First-principles data

Compound & Symmetry & Case & measured & Functional & Remark & Result \\
\hline
C1 Mo1 & P6$_3$/mmc & with the lattice vectors of MoN & - & GGA-PBEsol & - & average nearest-neighbor distance ⟨d$_{NN}$⟩ 2.157 Å; average nearest-neighbor distance at the 6-coordinate C site 2.157 Å \\
Al1 Cu6 Ge1 & Pmm2 & - & - & r²SCAN & - & D(E) averaged from about 0.2 eV below to about 0.2 eV above E$_F$ 0.269 states/eV per atom \\
ordered Mg$_{0.75}$Cd$_{0.25}$S & P$\bar{6}$m2 & - & - & HSE06@PBE & - & calculated VBM–CBM gap 2.90 eV \\
Cu2ZnTiS4 & I-42m & - & - & PET-OMAD-S (machine-learned potential) & - & arithmetic mean of the Voigt and Reuss shear moduli 17.32 GPa; aggregate Young's modulus Y (VRH) 48.70 GPa; single-crystal elastic constant C11 100.7 GPa; single-crystal elastic constant C12 84.06 GPa; single-crystal elastic constant C13 76.23 GPa; single-crystal elastic constant C33 101.7 GPa \\
Hf2ZrTi2N5 & R3m & -0.75% biaxial strain in the (0001) plane & - & LDA & - & out-of-plane strain ε$_⊥$ for the (0001) orientation 0.627 % \\
Cu1 O4 Se1 & Cmcm & ε_[100] = -1.5%, uniaxial & Cu1 O4 Se1 (Pnma): ordered moment = 0.9 μB (for Cu, give or take 0.1, at 7.2 K, by neutron diffraction, on a powder) & GGA-PBEsol & - & maximum site-projected spin moment 0.636 μB; elastic strain energy 1.181 meV per atom; uniaxial stress (+ tensile, − compressive) -2.032 GPa \\
InAlN2 & R-3m & - & - & PET-MAD-S 1.6 (machine-learned potential) & - & formation enthalpy -0.56 eV atom⁻¹ \\
MoSnS3Se & P3m1 & - & - & rVV10 & without LO-TO splitting & highest-frequency Γ mode without LO–TO splitting 354 1/cm \\
Ca1 N8 Si6 & Imm2 & - & - & GGA-PBEsol & - & volume 11.8 Å^3/atom \\
Cd2GaTaP4 & Pmm2 & on the lattice of Cd2GaTaAs4 & - & GGA-PBEsol & - & average nearest-neighbor distance ⟨d$_{NN}$⟩ 2.456 Å; average nearest-neighbor distance at the 4-coordinate P site 2.555 Å \\
ordered Al$_{0.5}$Ga$_{0.5}$PS$_4$ & C2 & - & - & MACE-MPA-0+D3(BJ) (machine-learned potential) & - & lowest zone-center optical phonon frequency (negative if imaginary) 51.23 1/cm \\
O6 Si2 Zr1 & C2 & - & - & HSE03 & - & calculated VBM–CBM gap 6.52 eV \\